Crystal & Space group & Case & Theory & Calculated direct band gap [eV] & measured \\
\hline
Sr$_2$ZrSnO$_6$ & Fm-3m & - & PBE & 3.713 & - \\
RbKSn$_2$O$_3$ & R-3m & (0001) biaxial strain, ε = -1% & LDA (VWN) & 0.883 & - \\
MgZn$_3$O$_4$ & P3m1 & - & HSE06@PBE & 2.878 & MgZn3O4 (alloy, P63mc): band gap 3.83 eV (film, optical absorption) \\
Ge$_3$Si$_3$N$_8$ & R3 & - & HSE06@PBE & 4.533 & - \\
zinc-blende AlP & F-43m & +1.12% shear strain between [110] and [001] & LDA & 3.173 & unstrained AlP (zincblende, F-43m): smallest direct gap 3.62 eV (298 K) \\
YInAl$_2$O$_6$ & R32 & - & r²SCAN & 2.810 & - \\
InGa$_2$AlO$_6$ & R3 & sheared by +1.12% between the [0001] and [11-20] axes & HSE06@PBE & 4.561 & - \\
Mg$_3$ZnO$_4$ & Cmmm & - & PBEsol & 3.342 & - \\
cesium lead chloride (CsPbCl$_3$) & R3m & +1% (0001) biaxial strain, out-of-plane dimension fixed & HSE06@PBE & 2.569 & - \\
CuSbOS & R3m & at p = 2 GPa & PBEsol+D3 & 1.385 & - \\
CsAg$_3$O$_2$ & P-3m1 & - & HSE06@PBE & 2.653 & - \\
vacancy-ordered double perovskite K2PtBr6 & Fm-3m & on the lattice of K2PtCl6 & AM05 & 0.586 & - \\
BiSbSe3 & Pnma & -1% uniaxial strain along [010] & PBE+D3(BJ) & 0.844 & - \\
W$_3$MoSe$_8$ & Pmm2 & under uniaxial strain of +1.6% in the [100] direction, other dimensions fixed & HSE06@PBE & 1.601 & - \\
K$_4$HgCS & R3m & (0001) biaxial strain, ε = +1% & HSE06 & 0.987 & - \\
Ba$_2$SnPbO$_6$ & I4/m & - & r²SCAN & 0.836 & - \\